Calculated properties

We ran PBE on β-quartz GeO2 [P6_222, hexagonal] (remark: doubtful) and found that its hole effective mass (harmonic mean over directions) is 3.519 m0. We ran PBE on Ga2AlAs3 [P3m1, trigonal] (P3m1 configuration, 17% heteroatomic pairs) and found that its a is 4.049 Å, its c is 20.00 Å, its density ρ is 4.575 g cm⁻³ and its mean nearest-neighbour distance is 2.483 Å. When AuGa2 [Fm-3m, cubic] is calculated with PBE, the incompressibility is 70 GPa. We ran PET-OMat-S (machine-learned potential) on ZrTi2N3 [P-3m1, trigonal] ((10-10) biaxial strain, ε = -3%) and found that its cell volume per atom is 10.1 Å3/atom. We ran PBEsol on CoAg2Cu2 [R3m, rhombohedral] (+1.5% (0001) biaxial strain, out-of-plane dimension fixed) and found that its magnetization M is 0.33 μB/atom. We ran PBEsol on Sr3V2O8 [R-3m] and found that its E_form is -2.93 eV/atom. When YTe [P-6m2, hexagonal] is calculated with PBE (remark: without LO-TO splitting), the ω_max(Γ) is 171 cm^-1. When MgNiZn [Imma, orthorhombic] (P = 3 GPa) is calculated with LDA, the cell volume per atom is 13.3 Å3/atom. When NiAg [R-3m, rhombohedral] is calculated with PBE, the density ρ is 9.644 g cm⁻³, the mean nearest-neighbour distance is 2.713 Å, the a is 2.741 Å, the c is 13.22 Å and the mean bond length between the Ag site and its 12 nearest neighbours is 2.727 Å. We ran PET-OMat-S (machine-learned potential) on LaCeB8C4 [I4/mmm, tetragonal] and found that its Hill-averaged shear modulus G_H is 93.69 GPa, its Young's modulus (Voigt–Reuss–Hill average) is 246.1 GPa, its C11 is 307.9 GPa, its C12 is 227.8 GPa, its C13 is 83.86 GPa and its C33 is 583.4 GPa. We ran MACE-MPA-0 (machine-learned potential) on SnAl2HfO6 [R3, rhombohedral] and found that its C44 is 48.74 GPa, its Poisson's ratio (Voigt–Reuss–Hill average) is 0.320, its longitudinal sound speed in the polycrystalline material is 6.062 km/s, its aggregate shear-wave velocity V_S is 3.119 km/s and its θ_D^el is 466.2 K. When ErEu2Rh2Ge2 [Pbcm] is calculated with PBE+U, the cell volume per atom is 22.5 Å3/atom. When Co2Si-type Ni2Ge ((100) biaxial strain, ε = -1%) is calculated with PET-OMat-S (machine-learned potential), the cell volume per atom is 11.8 Å3/atom. When rock salt NaF is calculated with PBE+D3(BJ), the calculated band gap is 6.26 eV. As measured, NaF (Fm-3m) has an optical gap of 10.71 eV. When Ga2Ir [P4/mmm, tetragonal] is calculated with rSCAN, the density of electronic states g(E) within roughly 0.2 eV on either side of the Fermi level is 0.386 states/eV per atom. We ran EAM (force field) on WRe [Cmmm, orthorhombic] ((100) biaxial strain, ε = +1%) (remark: without LO-TO splitting) and found that its ω_max(Γ) is 200 cm^-1. When Bi2RuAlO6 [P4/mmm] (at 8 GPa) is calculated with PET-OMat-S (machine-learned potential), the cell volume per atom is 11.3 Å3/atom. When cubic BaTiO3 [Pm-3m] is calculated with WC, the cell volume per atom is 12.6 Å3/atom. Experimentally, it has a volume of 13.14 Å³/atom (298 K, diffraction). When Pd5AuSn2 [Amm2, orthorhombic] is calculated with PET-OMat-S (machine-learned potential), the Hill-averaged shear modulus G_H is 31.15 GPa and the Young's modulus (Voigt–Reuss–Hill average) is 86.90 GPa. When BeLu2P2S [P-6m2, hexagonal] is calculated with PBE, the calculated band gap is 0.91 eV. When InAlBi2 [P3m1] is calculated with PBE (remark: doubtful), the density of electronic states g(E) within roughly 0.2 eV on either side of the Fermi level is 0.044 states/eV per atom. When NaLiCr2F8 [Immm] (+2.4% biaxial strain in the (100) plane, other dimensions held) is calculated with revPBE (remark: doubtful: it includes the strain energy of another functional's geometry), the energy difference ΔE with respect to the unstrained lattice is -7.100 meV/atom. We ran SevenNet-0 (machine-learned potential) on Fe3CoNi2 [C2/m] (+1% biaxial strain in the (001) plane) and found that its cell volume per atom is 11.4 Å3/atom. We ran PBE on Ta2O5 [I4/mmm, tetragonal] (P = 4.5 GPa) and found that its cell volume per atom is 18.7 Å3/atom. Measurements on Ta2O5 (Pmmm) at ambient pressure find a volume of 12.73 Å³/atom (diffraction).